First-principles data

crystal & space group & system & theory & remark & result & expt. \\
\hline
NdFe2In9 & P6/mmm & - & GGA-PBE & - & volume 23 Å³/atom & - \\
Ge2Y2Te5 & P-3m1 & (0001) in-plane biaxial strain of -3% & rev-vdW-DF2 & - & lattice constant a 4.167 Å; lattice constant c 17.76 Å; density 5.976 g/cm³; mean distance to the nearest neighbour 2.959 Å; shortest distance from Ge to its first shell of neighbours 2.960 Å; longest distance from Ge to its first shell of neighbours 2.984 Å & - \\
Rb2Ni3S4 & Fmmm & -2.25% [010] uniaxial strain & GGA-PBEsol & - & lattice constant a 5.861 Å; lattice constant b 9.637 Å; density 4.087 g/cm³; mean distance to the nearest neighbour 2.420 Å; shortest distance from S to its first shell of neighbours 2.171 Å; longest distance from S to its first shell of neighbours 2.187 Å & Rb2Ni3S4 (Fmmm): a = 5.875, b = 9.926, c = 13.649 Å (powder XRD, on the paper's own axes) \\
Zn2STe & P3m1 & at 0.5 GPa & GGA-PBE & - & volume 25 Å³/atom & - \\
Ag5InSn2 & Pmm2 & at 4 GPa & SCAN & - & density of states within about 0.2 eV of the Fermi level 0.239 states/eV per atom & - \\
Co3Cu & P-6m2 & - & GGA-PBE & - & density of states within about 0.2 eV of the Fermi level 0.977 states/eV per atom; mean Fermi velocity 2.783 10⁵ m/s; spin polarisation near the Fermi level -66.49 %; largest spin moment on one atom 1.571 μB & - \\
AuIn & R-3m & - & GGA-PBEsol & doubtful & mean Fermi velocity 12.92 10⁵ m/s & - \\
AlB2-type CaSi2 & P6/mmm & - & GGA-PBEsol & - & volume 20 Å³/atom & CaSi2 (P-3m1): volume 22.25 Å³/atom (diffraction) \\
Na2ZnSiO4 & C2221 & - & LDA & doubtful: it includes the strain energy of another functional's geometry & formation energy -2.5 eV/atom & - \\
hcp Au & P63/mmc & (11-20) in-plane biaxial strain of -0.8% & GGA-PBE & - & density of states within about 0.2 eV of the Fermi level 0.317 states/eV per atom; mean Fermi velocity 12.26 10⁵ m/s; mean in-plane stress, positive in tension -0.228 GPa & - \\
HfSiO4 & I41md & at 15 GPa & BLYP & - & computed smallest direct gap 3.393 eV & - \\
TiAgAl2 & R3m & - & EAM (force field) & - & lowest optical phonon at the zone centre (negative if imaginary) 62.61 cm⁻¹ & - \\
rutile MoO2 & P42/mnm & started as rutile & r²SCAN & doubtful & density of states within about 0.2 eV of the Fermi level 0.191 states/eV per atom; spin polarisation near the Fermi level 100 % & - \\
Li2TaNbS6 & R3 & - & HSE06@PBE & - & computed smallest direct gap 1.833 eV & - \\
InAlO3 & R3 & biaxially strained by +2.25% in the (0001) plane, cell otherwise fixed & HSE06@PBE & - & computed band gap 3.7 eV & - \\
SnPbTe2 & - & sheet & HSEsol & doubtful & ionization energy 4.6 eV & - \\